| formula | symmetry | case | functional | result | observed |
|---|---|---|---|---|---|
| RuPrSi | P4/nmm, No. 129 | - | r2SCAN | V/N 20.9 Å3/atom | volume = 20.15 Å³/atom (diffraction) |
| MgLa<sub>2</sub>Ge<sub>2</sub> | P4/mbm, No. 127 | (100) surface | RPBE | RPBE adsorption energy of N -1.36 eV | - |